DFT results

Nb$_{6}$AlSb [Pm$\bar{3}$], +0.5% uniaxial strain along [111] | GGA-PBEsol | V/N: 17.9 Å^3/atom
C15 ZrV$_{2}$ [Fd$\bar{3}$m] | GGA-PBE | V/N: 16.6 Å^3/atom; vs lab value: volume 17.15 Å³/atom (diffraction)
Mg$_{2}$Zn$_{3}$O$_{5}$ [R3m], at 1.5 GPa | LDA | V/N: 11.4 Å^3/atom
Ru$_{4}$GeSi$_{3}$ [R3], +1.2% uniaxial strain along [0001] | r²SCAN | lattice parameter along the a axis: 6.667 Å | lattice constant c: 8.392 Å | calculated density: 8.653 g/cm³ | average distance from each atom to its closest neighbor: 2.398 Å | minimum distance from Si to its nearest neighbors: 2.385 Å | longest Si bond length in the first coordination shell: 3.017 Å